{"compound": "Li₈Cu", "space_group": "I4/mmm", "method": "DFT (r2SCAN)", "remark": "doubtful", "mean atomic volume [Å3/atom]": 17.6}
{"compound": "Nb₃Si₂", "space_group": "P4/mbm", "system": "pressurized to 5 GPa", "method": "MACE-MPA-0 (machine-learned potential)", "mean atomic volume [Å3/atom]": 15.4}
{"compound": "MgY₂Zn₂Cd₂", "space_group": "P-1", "system": "ordered P-1 structure with 43% unlike-atom pairs", "method": "PET-OMat-S (machine-learned potential)", "mean atomic volume [Å3/atom]": 22.6}
{"compound": "CsNa₂P", "space_group": "Fm-3m", "method": "DFT (r2SCAN)", "mean atomic volume [Å3/atom]": 27.2}
{"compound": "C₁₈H₈N₄O₂", "space_group": "C2/m", "system": "pressurized to 1 GPa", "lab value": "C18H8N4O2 (C2/m) at ambient pressure: volume 10.04 Å³/atom (296 K, diffraction)", "method": "HSE06+D3", "mean atomic volume [Å3/atom]": 9.3}
{"compound": "PtPdV₆Si₄", "space_group": "Pm", "method": "PET-OMat-S (machine-learned potential)", "mean atomic volume [Å3/atom]": 13.6}
{"compound": "Zn₄TeSSe₂", "space_group": "P1", "method": "PET-OMat-S (machine-learned potential)", "mean atomic volume [Å3/atom]": 24.2}
{"compound": "AgCu", "space_group": "R-3m", "system": "uniaxial strain ∥ [0001]: -0.75%", "method": "DFT (r2SCAN)", "mean atomic volume [Å3/atom]": 14.5}
{"compound": "VFe₅S₈", "space_group": "Pm", "method": "CHGNet 0.3.0 (machine-learned potential)", "mean atomic volume [Å3/atom]": 16.1}
{"compound": "Hg₃ZnSTe₃", "space_group": "R3m", "method": "DFT-PBEsol", "mean atomic volume [Å3/atom]": 30.6}
{"compound": "Pd₃InSn₂Sb₆", "space_group": "R-3", "method": "DFT (r2SCAN)", "mean atomic volume [Å3/atom]": 24.8}
{"compound": "C₆H₄BrNO", "space_group": "P2₁", "lab value": "volume 11.84 Å³/atom (100 K, diffraction)", "method": "rVV10", "mean atomic volume [Å3/atom]": 11.7}